First-principles data

We ran WC on ordered Mg$_{0.4}$Zn$_{0.6}$S$_{0.8}$Se$_{0.2}$ (No. 44) and found that its volume is 22 Å³ per atom.

When Zr$_{3}$AlC$_{2}$N$_{2}$ (No. 156) is calculated with PBEsol, the volume is 14 Å³ per atom.

When Sc$_{2}$TiN$_{2}$ (No. 71) is calculated with r2SCAN+rVV10, the volume is 13 Å³ per atom.

When CdZn$_{3}$Hg$_{2}$S$_{5}$Se (No. 8) (under biaxial strain of +1.2% in the (001) plane) is calculated with LDA, the energy relative to the unstrained cell is 2.330 meV/atom and the mean in-plane stress, positive in tension is 1.421 GPa.

We ran PBEsol on Hf$_{4}$AgZn (No. 123) and found that its resistivity times mean free path, ρλ (in the basal plane) is 14.76 10⁻¹⁶ Ω m², its resistivity times mean free path, ρλ (along c) is 26.09 10⁻¹⁶ Ω m², its Poisson's ratio (Hill average) is 0.297, its longitudinal speed of sound in a polycrystal is 3.950 km/s, its transverse speed of sound in a polycrystal is 2.123 km/s and its elastic Debye temperature is 262.4 K.

We ran PBEsol on Hf3Ni (P4/mmm) and found that its density is 13.49 g/cm³, its mean distance to the nearest neighbour is 2.816 Å, its lattice constant a is 3.142 Å, its lattice constant c is 7.410 Å and its mean distance from the Hf site to its first shell of neighbours is 3.026 Å.

We ran HSE06 on TaGaAl$_{2}$ (No. 139) and found that its lowest optical phonon at the zone centre (negative if imaginary) is 115.8 cm⁻¹.

We ran EAM (force field) on Zr2PdAu (P4/mmm) and found that its elastic constant C44 is 51.02 GPa, its Poisson's ratio (Hill average) is 0.421, its longitudinal speed of sound in a polycrystal is 4.163 km/s, its transverse speed of sound in a polycrystal is 1.537 km/s and its elastic Debye temperature is 190.2 K.

When ZrGa$_{2}$Al$_{3}$ (No. 115) is calculated with SevenNet-0 (machine-learned potential), the energy of formation is -0.3 eV per atom.

When NiRh$_{2}$ (No. 139) is calculated with PET-OMat-S (machine-learned potential) (remark: without LO-TO splitting), the top optical phonon is 247 cm⁻¹.

We ran LDA on ZrZn (No. 123) and found that its volume is 17 Å³ per atom. In experiments on ZrZn (Pm-3m), the volume is 18.56 Å³/atom (diffraction).

We ran DD-PBE0 on BN (No. 42) (under biaxial strain of +1% in the (010) plane) and found that its computed smallest direct gap is 6.483 eV. In experiments on BN (hexagonal (h-BN), P63/mmc), the smallest direct gap is 6.45 eV (film, doped, 300 K, photocurrent excitation spectroscopy).

We ran PBEsol on BaTiRuAs$_{2}$ (No. 119) and found that its energy of formation is -0.9 eV per atom.

We ran PBEsol on BaLa2Mn (R3m) and found that its density is 5.661 g/cm³, its mean distance to the nearest neighbour is 3.092 Å, its lattice constant a is 4.049 Å, its lattice constant c is 29.13 Å and its mean distance from the Mn site to its 6 nearest neighbours is 2.792 Å.

We ran PET-OMat-S (machine-learned potential) on ordered Cs$_{1.5}$Rb$_{0.5}$PdTe$_{2}$ (No. 5) and found that its shear modulus (Hill average) is 7.74 GPa, its Young's modulus (Hill average) is 20.70 GPa, its highest zone-centre vibration of the computed cell is 186.1 cm⁻¹, its energy of mixing from Cs2PdTe2 and Rb2PdTe2 in the Immm structure is 2.639 meV/atom, its Poisson's ratio (Hill average) is 0.337 and its longitudinal speed of sound in a polycrystal is 2.471 km/s.

We ran r2SCAN on In$_{2}$GaSb$_{3}$ (No. 44) and found that its density is 5.577 g/cm³, its mean distance to the nearest neighbour is 2.719 Å, its lattice constant a is 4.534 Å, its lattice constant b is 13.60 Å, its lattice constant c is 6.418 Å and its mean distance from the Sb site to its 4 nearest neighbours is 2.779 Å.